{"formula": "CrO3", "sg": "No. 221", "experiment": "CrO3 (Ama2): volume 14.71 Å³/atom (diffraction)", "xc": "r²SCAN-L", "remark": "not the ground state", "volume per atom [Å^3/atom]": 8.2}
{"formula": "Ti3Al", "sg": "P63/mmc", "case": "+2.4% biaxial strain in the (10-10) plane", "experiment": "unstrained Ti3Al (P63/mmc): volume 16.72 Å³/atom (300 K, diffraction)", "xc": "SevenNet-0 (machine-learned potential)", "volume per atom [Å^3/atom]": 16.9}
{"formula": "KRhSe2", "sg": "No. 166", "case": "uniaxially strained by -1% along [0001]", "xc": "mBJ", "theoretical lowest direct band-gap energy E_dir [eV]": 1.713}
{"formula": "HfTa2Ge2", "sg": "No. 127", "case": "uniaxially strained by -2% along [110]", "xc": "PBEsol", "volume per atom [Å^3/atom]": 16.7}
{"formula": "InPd4BiSb2", "sg": "P1", "xc": "LDA", "remark": "doubtful: it includes the strain energy of another functional's geometry", "energy relative to the Imm2 ordering [meV atom⁻¹]": -7.652}
{"formula": "VAg5Zn4", "sg": "No. 123", "xc": "HSEsol", "electronic density of states near the Fermi level (within about 0.2 eV) [states/eV per atom]": 0.297, "spin polarization P close to the Fermi level [%]": 3.01, "largest atomic spin magnetic moment [μB]": 2.502}
{"formula": "PbZnSSe", "sg": "No. 160", "xc": "HSE06", "volume per atom [Å^3/atom]": 28.2}
{"formula": "AgAlSiS4", "sg": "No. 82", "xc": "PET-OMAD-S (machine-learned potential)", "incompressibility [GPa]": 45}